{"compound": "GaP6Sb", "space_group": "R3m, No. 160", "system": "under biaxial strain of +2% in the (0001) plane", "method": "MS2", "electronic density of states near the Fermi level (within about 0.2 eV) [states/eV per atom]": 0.172}
{"compound": "GaSb", "space_group": "R-3m, No. 166", "method": "DFT-LDA", "remark": "doubtful", "electronic density of states near the Fermi level (within about 0.2 eV) [states/eV per atom]": 0.045}
{"compound": "A15 GaNb3", "method": "DFT (PBEsol)", "electronic density of states near the Fermi level (within about 0.2 eV) [states/eV per atom]": 1.440}
{"compound": "Pb3ZnTaP4", "space_group": "P-43m", "system": "at 8 GPa", "method": "DFT (PBEsol)", "electronic density of states near the Fermi level (within about 0.2 eV) [states/eV per atom]": 0.483}
{"compound": "FeLaO3", "space_group": "Pm-3m, No. 221", "system": "at 3 GPa", "method": "rSCAN", "electronic density of states near the Fermi level (within about 0.2 eV) [states/eV per atom]": 0.333, "spin polarization P close to the Fermi level [%]": -43.95, "largest local spin magnetic moment μ_spin [μB]": 3.216, "experiment": "FeLaO3 (orthorhombic perovskite, Pnma) at ambient pressure: ordered moment 4.4 μB (for Fe, neutron diffraction)"}
{"compound": "IrMo4Nb2Pt", "space_group": "Pm, No. 6", "system": "[010] axis strained uniaxially by -0.8%", "method": "DFT (PBEsol)", "electronic density of states near the Fermi level (within about 0.2 eV) [states/eV per atom]": 1.105}
{"compound": "MoSi4W", "space_group": "P4/mmm, No. 123", "system": "[110] axis strained uniaxially by +2%", "method": "DFT (PBE)", "electronic density of states near the Fermi level (within about 0.2 eV) [states/eV per atom]": 0.091, "E_strained − E_unstrained [meV atom⁻¹]": 7.100, "tension-positive uniaxial stress [GPa]": 8.151}
{"compound": "GeNdSi", "space_group": "Imma, No. 74", "system": "under biaxial strain of -1.5% in the (001) plane", "method": "DFT (r2SCAN)", "remark": "doubtful", "electronic density of states near the Fermi level (within about 0.2 eV) [states/eV per atom]": 0.821, "spin polarization P close to the Fermi level [%]": 50.55}
{"compound": "GaGe2ScTe5", "space_group": "P3m1, No. 156", "method": "rVV10", "electronic density of states near the Fermi level (within about 0.2 eV) [states/eV per atom]": 0.419}
{"compound": "ReS4W", "space_group": "P-6m2, No. 187", "system": "at 6 GPa", "method": "r²SCAN+rVV10", "electronic density of states near the Fermi level (within about 0.2 eV) [states/eV per atom]": 0.542}
{"compound": "C3Hf2Ta", "space_group": "Immm, No. 71", "method": "LAK", "electronic density of states near the Fermi level (within about 0.2 eV) [states/eV per atom]": 0.191}
{"compound": "Hf2N4TiV", "space_group": "P4mm, No. 99", "system": "at 8 GPa", "method": "DFT (PBEsol)", "electronic density of states near the Fermi level (within about 0.2 eV) [states/eV per atom]": 0.475}
{"compound": "Sr2ZrNbO6", "space_group": "I4/m", "system": "-2.4% biaxial strain in the (100) plane", "method": "DFT-LDA", "electronic density of states near the Fermi level (within about 0.2 eV) [states/eV per atom]": 0.213, "E_strained − E_unstrained [meV atom⁻¹]": 17.11, "mean in-plane normal stress in the tension-positive convention [GPa]": -9.121}
{"compound": "hexagonal WC", "space_group": "P-6m2", "method": "DFT (PBEsol)", "electronic density of states near the Fermi level (within about 0.2 eV) [states/eV per atom]": 0.145, "shear modulus (VRH average) [GPa]": 296.4, "E_Hill [GPa]": 717.7, "stiffness matrix element C11 [GPa]": 741.0, "stiffness matrix element C12 [GPa]": 246.8, "stiffness matrix element C13 [GPa]": 192.1, "experiment": "shear modulus 282 GPa (hexagonal), Young's modulus 690 GPa (ceramic), C11 720 GPa (single crystal, ultrasonic pulse-echo), C12 254 GPa (single crystal, ultrasonic pulse-echo), C13 267 GPa (single crystal)"}
{"compound": "CoGeNiSi", "space_group": "Pmn21, No. 31", "system": "[100] axis strained uniaxially by -1.5%", "method": "rev-vdW-DF2", "electronic density of states near the Fermi level (within about 0.2 eV) [states/eV per atom]": 0.383}
{"compound": "cubic Mn3Ga", "space_group": "Fm-3m", "system": "+4.5% uniaxial strain along [110]", "method": "DFT (PBEsol)", "electronic density of states near the Fermi level (within about 0.2 eV) [states/eV per atom]": 0.839, "mean carrier speed at the Fermi energy [10⁵ m/s]": 1.816, "largest local spin magnetic moment μ_spin [μB]": 2.582, "E_strained − E_unstrained [meV atom⁻¹]": 6.993, "tension-positive uniaxial stress [GPa]": 7.605, "experiment": "unstrained Mn3Ga (I4/mmm): ordered moment 3 μB (powder, for Mn, neutron diffraction)"}